Calculated properties

Lu substituting for Zr in TiZrS3Se (P3m1) (1 in 4) was studied in LDA (remark: doubtful: it includes the strain energy of another functional's geometry), where its substitution energy equals 0.36 eV.

Measurements on Ba2ScTaO6 (Fm-3m) find a band gap of 4.66 eV (powder, diffuse reflectance). Ba₂ScTaO₆ (Amm2, orthorhombic) was studied in RPBE, where its calculated width of the largest electronic gap close to EF equals 1.731 eV and its calculated electronic gap between occupied and empty levels equals 1.731 eV.

A 2D form of Sb₂Se₂Te (R3̄m, rhombohedral) (1 layer) was studied in PBEsol+D3, where its calculated direct band gap equals 0.999 eV.

Ba₃Zn₃As₂TeO₁₄ (P321, trigonal) was studied in PBE, where its mass density equals 5.091 g cm⁻³, its average nearest-neighbor distance ⟨dNN⟩ equals 1.938 Å, its unit-cell parameter a equals 8.794 Å, its c-axis lattice parameter equals 5.404 Å and its mean interatomic distance between arsenic and its 4 nearest neighbouring atoms equals 1.726 Å.

the (100) ordered Mg₀.₂Hg₀.₈Te surface (I4̄m2, tetragonal) (4.6 Å film) was studied in PBEsol, where its γ_surf equals 0.18 J/m².

A thin film exposing the (111) face of NiSi₂ (about 9 Å thick) was studied in PBEsol, where its unit-cell parameter a equals 3.812 Å, its average nearest-neighbor distance ⟨dNN⟩ equals 2.305 Å and its thickness excluding van der Waals radii equals 7.513 Å.

Within r2SCAN, Vac_Ge⁰ (site 4 of 5) in ordered Sn₀.₅Ge₂.₅N₄ (Pm, monoclinic) (28-atom cell, from the pure elements) is found to have an E_f of 8.89 eV.

Within HSE06@PBE, the (001) surface of KNa2SbS4 (I-42m) (7.8 Å film) is found to have a calculated band-gap energy of 3.49 eV.